Al1 N4 Sc1 Y2 (space group R-3m), under biaxial strain of +1.5% in the (10-10) plane; DFT-LDA; volume: 12 Å³/atom
wurtzite SiGe (space group P63mc), -1.2% uniaxial strain along [0001]; MACE-MPA-0 (machine-learned potential) (remark: without LO-TO splitting); highest zone-center phonon frequency: 324 cm-1; vs measured: Si0.5Ge0.5 (diamond-type random alloy, Fd-3m): highest zone-centre phonon 490 cm⁻¹ (film, 300 K, Raman scattering)
Mo5 Nb1 W1 (space group Fmm2); PET-OMAD-S (machine-learned potential); lowest optical phonon at the zone centre (negative if imaginary): 55.13 cm⁻¹
Al3 Lu1 O6 (space group R3), ε_[1-100] = -1.6%, uniaxial; r2SCAN meta-GGA (remark: doubtful); hole mass (harmonic mean over directions): 2.443 m_e
C1 N1 Nb2 (space group R-3m), under biaxial strain of +2.4% in the (0001) plane; DFT (PBE); density of states within about 0.2 eV of the Fermi level: 0.445 states/eV per atom
C54 TiSi2 (space group Fddd), -1% biaxial strain in the (001) plane; DFT (PBE); density of states within about 0.2 eV of the Fermi level: 0.371 states/eV per atom; energy relative to the unstrained cell: 3.243 meV/atom; mean in-plane stress, positive in tension: -3.467 GPa
ordered W0.75Mo0.25 (space group P2/m), ε_[100] = -0.75%, uniaxial; TPSS; calculated band gap: 0.0 eV
ordered GaTe0.5Se0.5, nanosheet; HSE06@PBE; calculated smallest direct gap: 1.877 eV
Hf1 Mg1 Sb2 (space group R-3m), keeping the MgHfBi2 lattice; DFT (PBE); density of states within about 0.2 eV of the Fermi level: 0.317 states/eV per atom; mean Fermi velocity: 5.383 10⁵ m/s
Ba1 Cs2 I6 Pb1 (space group P4/mmm); MACE-MPA-0+D3(BJ) (machine-learned potential); volume: 55 Å³/atom
Al2 As3 In1 (space group P3m1), ε_[0001] = +1.6%, uniaxial; GW (G0W0@PBE); calculated band gap: 1.2 eV
CsNa3S2 (space group C2/m); r2SCAN meta-GGA; volume: 29 Å³/atom
moschelite (HgI) (space group I4/mmm); PBE0@PBE; calculated smallest direct gap: 3.274 eV
FeMnPdNi (space group Pmmm); DFT (PBE); longest distance from Mn to its first shell of neighbours: 2.685 Å
Mo1 Se1 Te1, nanosheet; HSE06 hybrid DFT; calculated band gap: 1.9 eV
Cu3 In2 Ni3 (space group R3m), external pressure of 3 GPa; rVV10; density of states within about 0.2 eV of the Fermi level: 0.522 states/eV per atom